Calculations on PtRhAl2 in I-4m2 with SevenNet-l3i5 (machine-learned potential) (remark: without LO-TO splitting) yield an ω_max(Γ) of 301 cm⁻¹.
With GGA-PBEsol, we obtain for Lu2Sn in P63/mmc (remark: without LO-TO splitting) an ω_max(Γ) of 149 cm⁻¹.
With BEEF-vdW, we obtain for W₂VMo in Fm3̄m, No. 225 (remark: without LO-TO splitting) an ω_max(Γ) of 286 cm⁻¹.
Calculations on CsLiGeF6 in P312 (-3% biaxial strain in the (0001) plane) with SevenNet-l3i5 (machine-learned potential) (remark: without LO-TO splitting) yield an ω_max(Γ) of 581 cm⁻¹.
With r2SCAN meta-GGA, we obtain for lead(IV) oxide in C2/m, No. 12 (+3% [010] uniaxial strain) (remark: without LO-TO splitting) an ω_max(Γ) of 634 cm⁻¹. Experiment gives unstrained PbO2 (P42/mnm) a highest zone-centre phonon of 653 cm⁻¹ (Raman).
Calculations on MoCo in P4/mmm, No. 123 with MACE-MPA-0 (machine-learned potential) (remark: without LO-TO splitting) yield an ω_max(Γ) of 215 cm⁻¹.
Calculations on ordered Si₀.₅Sn₀.₂₅Ge₀.₂₅ in Cc, No. 9 with HSEsol (remark: without LO-TO splitting) yield an ω_max(Γ) of 500 cm⁻¹.
Calculations on ordered Ba₀.₅Ca₀.₅Se in P6₃/mmc, No. 194 (with the lattice vectors of BaCaS₂) with GGA-PBEsol (remark: without LO-TO splitting) yield an ω_max(Γ) of 271 cm⁻¹.
Calculations on Sr₃Bi₂S₄Te₂ in R3̄m, No. 166 with rVV10 (remark: without LO-TO splitting) yield an ω_max(Γ) of 260 cm⁻¹.
With HISS, we obtain for NbMo₄Si in Amm2, No. 38 (remark: without LO-TO splitting) an ω_max(Γ) of 337 cm⁻¹.
Calculations on CuAgB₂S₂Se₂ in C2, No. 5 (-1.6% biaxial strain parallel to (010)) with r2SCAN meta-GGA (remark: without LO-TO splitting) yield an ω_max(Γ) of 641 cm⁻¹.
Calculations on BiGaO₃ in Pcca, No. 54 (uniaxial ε_[001] = +2.4%, ε_⊥ = 0) with GGA-PBEsol (remark: without LO-TO splitting) yield an ω_max(Γ) of 695 cm⁻¹.